Q: What does LDA give for Nb5Mo4Cu (P4/mmm)?
A: The calculated band gap is 0.0 eV.

Task: estimate the HSE06 result for the Pb2SSe (110) surface (No. 129) (12.3 Å thick film).
Answer: mean distance to the nearest neighbour 2.754 Å, distance between the film's outermost nuclei 9.101 Å and shortest distance between two atoms 2.674 Å

Q: What does LMBJ give for a neutral H monovacancy (V_H) in BaHSI (No. 186) (32-atom simulation cell) (remark: doubtful: differences from other cells or methods may come from unequal k-meshes, smearings or other settings)?
A: The largest spin moment on one atom is 0.596 μB.

Task: estimate the HSE06 result for a slab model of the (110) surface of ZnAl3 (approximately 8 Å thick, {100} in cubic notation, with cadmium replacing the outermost aluminum).
Answer: calculated band gap 0.0 eV

Task: estimate the AK13 result for Li4Si2TeSe4S (Cm) (remark: doubtful).
Answer: mean electron mass 0.88 m_e

Task: estimate the HSE06 result for a F atom occupying an O lattice site (F_O) (site 1 of 2) in LaFeAl2O6 (No. 146) (x_F = 4.17%) (remark: not the ground state; doubtful).
Answer: calculated widest gap near the Fermi level 1.802 eV

Experiment gives ZnO2 (Pa-3) a band gap of 4.5 eV (nanostructure, optical measurement).
Task: estimate the HSE06 result for Cd substituting for Zn in ZnO2 (Pa-3) (1 in 16).
Answer: calculated widest gap near the Fermi level 4.381 eV and calculated gap between filled and empty levels 4.381 eV

Q: What does PBEsol give for In2Ga3P3S3 (Pmm2)?
A: The elastic Debye temperature is 284.0 K.

Q: What does MACE-MPA-0 (machine-learned potential) give for Ca6Pt5Au (No. 71) (remark: without LO-TO splitting)?
A: The top optical phonon is 220 cm-1.

As measured, ZnSnP2 (I-42d) has a band gap of 1.69 eV (295 K, band-to-band photoluminescence).
Q: What does HSE06 give for chalcopyrite ZnSnP2 (I-42d)?
A: The calculated widest gap near the Fermi level is 1.717 eV and the calculated gap between filled and empty levels is 1.717 eV.

Q: What does r2SCAN give for a neutral Mo monovacancy (V_Mo) in TaW2Mo (No. 99) (32-atom simulation cell)?
A: The mean outward shift of the defect site's first shell of neighbours is -0.039 Å and the largest shift of a host atom is 0.057 Å.

Task: estimate the r2SCAN+D3(BJ)-ATM result for the TaVWSi6 (010) surface (No. 42) (7.9 Å thick film).
Answer: density of states within about 0.2 eV of the Fermi level 0.560 states/eV per atom

Task: estimate the BLYP result for ZrNb2VN4 (No. 44).
Answer: density of states within about 0.2 eV of the Fermi level 0.433 states/eV per atom

Task: estimate the PBEsol result for the (100) surface of TiNb4 (C2/m) (13.4 Å film).
Answer: work function 3.8 eV

Task: estimate the r2SCAN result for Ni3Au4 (I4/mmm).
Answer: density of states within about 0.4 eV of the Fermi level 0.860 states/eV per atom, spin polarisation near the Fermi level -3.42 % and largest spin moment on one atom 0.745 μB

Q: What does MS0 give for the Be2Hf (11-20) surface (No. 191) (3.8 Å thick film)?
A: The density of states within about 0.2 eV of the Fermi level is 0.997 states/eV per atom.